Calculations on the (110) face of Fe4 Ga1 Zn1 (space group C2/m) (3.5 Å slab) with LDA yield a net magnetization of 1.76 μB per atom.
With r2SCAN, we obtain for the (10-10) surface of Ti6In2N (space group P-3m1) (15.3 Å film) a specific surface energy of 1.71 J/m^2.
With HSE06, we obtain for the (11-20) face of Pb1 S1 (space group P6_3/mmc) (4.1 Å slab) a calculated energy band gap of 2.11 eV. As measured, bulk Pb1 S1 (Fm-3m) has a band gap of 0.4 eV (bulk).
With PBEsol, we obtain for the (001) face of O5 Ti4 (space group I4/m) (6.2 Å slab) a specific surface energy of 1.18 J/m^2.
Calculations on the (010) face of Cr1 V3 (space group Immm) (8.3 Å slab) with vdW-DF-cx (remark: doubtful: it includes the strain energy of another functional's geometry) yield a specific surface energy of 3.14 J/m^2.
With GW (G0W0@r²SCAN), we obtain for CsGaS3 (space group P21/c) a calculated largest gap near E_F of 4.706 eV and a calculated occupied-unoccupied gap of 4.706 eV. Measurements on it find a band gap of 2.78 eV (powder, optical absorption edge).
With HSE06, we obtain for the (100) face of Ge1 Mn1 Ni4 (space group C2/m) (3.7 Å slab) (remark: doubtful: it includes the strain energy of another functional's geometry) a specific surface energy of 1.71 J/m^2.
Calculations on neutral V_Se (site 2 of 3) in a sheet of Hf1 Se1 Te1 (27-atom supercell, referenced to the pure elements) with PBEsol yield an energy of formation of 3.34 eV.
Calculations on a sheet of BiInTe3 (space group P21/m) (2 layers) with LDA yield an ionisation energy of 5.25 eV.
Calculations on the (11-20) face of Ga1 La2 Te1 (space group R-3m) (4.3 Å slab) with PBEsol yield a specific surface energy of 0.90 J/m^2.
Calculations on the (110) face of Os1 Ru1 Te4 (space group P2/m) (6.4 Å slab) with HISS+SOC yield a calculated energy band gap of 0.00 eV.
With PBEsol, we obtain for neutral V_Nb in Ge2 La1 Nb1 O8 (space group I-4) (60-atom host supercell) a calculated occupied-unoccupied gap of 0.000 eV.
With PBEsol, we obtain for Cl2 I1 K1 (space group P6_3/mmc) an elastic tensor component C44 of -0.24 GPa.
Calculations on Cd_Sn in Pd1 Pt6 Sn1 (space group P4/mmm) (substitution level 1/4) with optB86b-vdW yield a D(E) averaged from about 0.4 eV below to about 0.4 eV above E_F of 1.051 states/eV per atom.
Calculations on Fr3K2AgSbP (space group R3m) with PBEsol yield a m_e* of 0.15 m₀.
Calculations on neutral V_N (site 1 of 8) in Al5 In3 N8 (space group Cm) (48-atom host supercell) with r²SCAN+D3(BJ) yield a calculated largest gap near E_F of 2.444 eV and a calculated occupied-unoccupied gap of 0.000 eV.